With PET-MAD-S 1.6 (machine-learned potential), we obtain for BeHgS2 (Pmc21) an atomic volume of 19.4 Å³/atom.
With rVV10, we obtain for Sn3O4 (P21/c) an atomic volume of 17.2 Å³/atom.
Calculations on Cs4CdHgBr2 (Amm2) with optB88-vdW yield an atomic volume of 51.5 Å³/atom.
In experiments on unstrained Se (P3221), the volume is 27.10 Å³/atom (diffraction). Calculations on trigonal selenium (P3121) (+1% [0001] uniaxial strain) with PET-MAD-S 1.6+D3(BJ) (machine-learned potential) yield an atomic volume of 27.5 Å³/atom.
Calculations on Zn4HgO5 (I4/m) with HSE06 hybrid DFT yield an atomic volume of 10.7 Å³/atom.
Calculations on Mg2GaSi (Amm2) with HSE06 hybrid DFT yield an atomic volume of 19.4 Å³/atom.
With MS2, we obtain for NaLi2Au3C6 (R32) an atomic volume of 17.4 Å³/atom.
With MACE-MPA-0+D3(BJ) (machine-learned potential), we obtain for Rb2LiSb (F-43m) an atomic volume of 31.6 Å³/atom.
With optB86b-vdW, we obtain for In6P2As3Sb (P3m1) an atomic volume of 29.0 Å³/atom.
With HSE12s, we obtain for SrFe2Sb2 (P-3m1) (remark: doubtful: it relaxed to a cell whose proportions differ from the given one's by over 8%) an atomic volume of 26.9 Å³/atom.
With PET-MAD-S 1.6 (machine-learned potential), we obtain for Au3NbTe4 (P-43m) an atomic volume of 30.4 Å³/atom.
Calculations on B2PAs (I-42d) with DFT (PBEsol) yield an atomic volume of 12.5 Å³/atom.
With MACE-MPA-0 (machine-learned potential), we obtain for TaTi3C2 (P-3m1) an atomic volume of 13.3 Å³/atom.
Calculations on HfNbC2 (Pmmn) with r2SCAN+SOC yield an atomic volume of 11.8 Å³/atom.
As measured, MoP (P-6m2) has a volume of 14.35 Å³/atom (diffraction). With rVV10, we obtain for MoP (P-6m2) an atomic volume of 14.9 Å³/atom.
With r2SCAN meta-GGA, we obtain for HgP2 (Pna21) an atomic volume of 23.1 Å³/atom.